Q: What does vdW-DF2 give for the (110) surface plane of BeTlCl3 (space group C2/m, No. 12) (t_film = 20.4 Å)?
A: The VBM depth below vacuum is 7.28 eV.

Task: estimate the DFT (PBEsol) result for the (100) surface plane of RbBaBr3 (space group Pmmn, No. 59) (t_film = 4.9 Å).
Answer: E_surf 0.20 J/m2

Q: What does DFT (LDA) give for the (101) surface plane of Mo2Ni (space group I4/mcm, No. 140) (t_film = 9.2 Å)?
A: The density of states N(E) averaged over approximately EF ± 0.2 eV is 1.238 states/eV per atom.

Q: What does BEEF-vdW give for the (010) surface of Ag2HgSnS3Te (space group Cm) (8.2 Å film)?
A: The theoretical electronic band gap is 1.34 eV.

Task: estimate the DFT (r2SCAN) result for a neutral tin monovacancy (site 1 of 5) in Au6AgSn5 (space group Pm, No. 6) (24-atom supercell).
Answer: density of states N(E) averaged over approximately EF ± 0.4 eV 0.354 states/eV per atom

Task: estimate the r2SCAN+rVV10 result for Sr2CaNbO6 (space group P2_1/c, No. 14).
Answer: density of states N(E) averaged over approximately EF ± 0.4 eV 0.963 states/eV per atom

Task: estimate the DFT (PBEsol) result for the (100) surface plane of Sc2In3 (space group P4/m, No. 83) (t_film = 10.6 Å).
Answer: density of states N(E) averaged over approximately EF ± 0.2 eV 0.944 states/eV per atom

Task: estimate the DFT (PBEsol) result for a neutral magnesium monovacancy (14-fold site) in Sr4Mg3Al (space group P4/mmm, No. 123) (32-atom supercell).
Answer: density of states N(E) averaged over approximately EF ± 0.4 eV 0.809 states/eV per atom

Task: estimate the DFT (LDA) result for Ga4Al2AsSb5 (space group C2, No. 5) (remark: doubtful: the gap is so narrow that the bands may be inverted).
Answer: directionally averaged hole effective mass (harmonic mean) 0.054 m_e

Q: What does r2SCAN+SOC give for the (010) surface plane of Ti4W (space group P2_1/m, No. 11) (t_film = 6.9 Å)?
A: The E_vac − EF is 4.46 eV.

Q: What does PET-OMat-S (machine-learned potential) give for NbMo2 (space group Fd-3m, No. 227)?
A: The cell volume per atom is 17.3 A^3/atom.

Q: What does PBEsol+SOC give for FeCo4Ni2 (space group Cm, No. 8)?
A: The net magnetic moment μ is 1.43 μ_B/atom.

Task: estimate the DFT (r2SCAN) result for the (11-20) surface plane of YZr3C2S2 (space group P3m1, No. 156) (t_film = 6.9 Å).
Answer: mean nearest-neighbour distance 2.318 Å, extent of the slab's atomic coordinates along the surface normal 5.707 Å and closest atom–atom distance 2.152 Å

Q: What does PET-MAD-S 1.6 (machine-learned potential) give for Fr3K2AgSbP (space group R3m, No. 160)?
A: The E_f is -0.39 eV per atom.

Q: What does rVV10 give for Ge2PtSe2Te2 (space group C2/m, No. 12)?
A: The arithmetic mean of the Voigt and Reuss shear moduli is 20.32 GPa, the Hill-averaged Young's modulus is 51.22 GPa and the Poisson's ratio νH in the Hill approximation is 0.260.

Q: What does r2SCAN+SOC give for the (010) surface of WMoGe2Si2 (space group Amm2) (6.9 Å film) (remark: doubtful)?
A: The density of states N(E) averaged over approximately EF ± 0.2 eV is 0.613 states/eV per atom.

Task: estimate the DFT (PBEsol) result for the (001) surface plane of GaAl4N5 (space group Immm, No. 71) (t_film = 14.4 Å).
Answer: E_surf 3.30 J/m2

Q: What does DFT (r2SCAN) give for the (11-20) surface plane of Ba2MgAu (space group R3m, No. 160) (t_film = 9.5 Å)?
A: The E_surf is 0.43 J/m2.

Task: estimate the DFT (r2SCAN) result for neutral interstitial oxygen in GaTaO4 (space group Pnc2, No. 30) (24-atom supercell).
Answer: theoretical largest spacing between adjacent energy levels near the Fermi level 4.103 eV and theoretical E_LUMO − E_HOMO 4.103 eV
As measured, undoped GaTaO4 (P2/c) has a band gap of 4.61 eV (powder, diffuse reflectance).

Task: estimate the DFT (r2SCAN) result for the (11-20) surface plane of PtPdSi4 (space group R-3m, No. 166) (t_film = 8.2 Å).
Answer: E_surf 0.89 J/m2

Q: What does DFT (PBEsol) give for Pd4Ge4SeS3 (space group P1, No. 1)?
A: The cell volume per atom is 17.2 A^3/atom.

Task: estimate the hybrid DFT (HSE06) result for a neutral ruthenium monovacancy (next to 7 Ti and 1 W) in Ti3WRu4 (space group R-3m, No. 166) (32-atom supercell).
Answer: density of states N(E) averaged over approximately EF ± 0.4 eV 0.437 states/eV per atom

Task: estimate the r2SCAN+rVV10 result for the (001) surface plane of PbZrO3 (space group P2_1/c, No. 14) (t_film = 11.3 Å).
Answer: E_surf 0.82 J/m2

Q: What does HSE12 give for the (11-20) surface plane of ZnAlSbTe (space group R3m, No. 160) (t_film = 8.7 Å) (remark: doubtful: it includes the strain energy of another functional's geometry)?
A: The E_surf is 0.46 J/m2.